First-principles data

When Li2SnMoO6 (R3) is calculated with AM05, the energy of formation is -1.86 eV/atom.
We ran GW (G0W0@PBE) on Zr₂PtNiSn₂ (#160) and found that its theoretical smallest direct gap is 1.313 eV.
When Mg₂SO (#123) ((001) plane strained biaxially by -1%) is calculated with PBEsol (remark: without LO-TO splitting), the top optical phonon is 470 cm-1.
When FePt₂Ni₃ (#123) ((001) plane strained biaxially by -2%) is calculated with PET-OMat-S (machine-learned potential), the volume is 12.5 Å³/atom.
We ran LDA (VWN) on copper peroxide (CuO₂) (#63) (20 GPa) and found that its density of states within about 0.2 eV of the Fermi level is 0.760 states/eV per atom.
When GeSiO₄ (#9) ((100) plane strained biaxially by +1%) is calculated with revTPSS, the theoretical band gap is 4.46 eV.
We ran HSE06 on TiWO₅ (#6) (7.5 GPa) and found that its theoretical band gap is 2.34 eV.
When CdHgZn₂S₄ (#8) is calculated with Stillinger-Weber (force field), the lowest optical phonon at the zone centre (negative if imaginary) is 74.59 cm⁻¹.
When Sr₂HfPbO₆ (#225) (1.5 GPa) is calculated with PBEsol (remark: doubtful), the hole mass (harmonic mean over directions) is 1.203 m_e.
When W₄S₇Se (#156) (uniaxially strained by -1% along [112̄0]) is calculated with rev-vdW-DF2, the volume is 18.2 Å³/atom.
We ran r2SCAN on Ba₃SrNb₂O₉ (#164) (+6.75% shear deformation between [11̄00] and [112̄0]) and found that its theoretical smallest direct gap is 3.202 eV.
We ran PET-OMAD-S (machine-learned potential) on Li₂Ga₅ (#127) and found that its shear modulus (Hill average) is 19.65 GPa, its Young's modulus (Hill average) is 51.97 GPa, its elastic constant C11 is 80.70 GPa, its elastic constant C12 is 39.63 GPa, its elastic constant C13 is 29.21 GPa and its elastic constant C33 is 81.31 GPa.
When K₂CdF₂Br₂ (#123) (same cell size and shape as K₂CdF₂I₂) is calculated with rev-vdW-DF2, the theoretical band gap is 2.99 eV.
We ran MACE-MPA-0 (machine-learned potential) on La₂ScLuO₆ (#123) and found that its volume is 14.3 Å³/atom.
When In4PAs2Sb (Pm) (+0.75% biaxial strain in the (001) plane) is calculated with PBEsol, the energy relative to the unstrained cell is 1.024 meV/atom and the mean in-plane stress, positive in tension is 0.770 GPa.
We ran HSE06@PBE on tungsten disulfide (WS₂) (#194) ((0001) plane strained biaxially by +1%) and found that its theoretical band gap is 1.33 eV. Experimentally, WS2 (layered van der Waals crystal, P63/mmc) has a band gap of 1.4 eV (300 K, ionic liquid-gated ambipolar transistor transfer curves).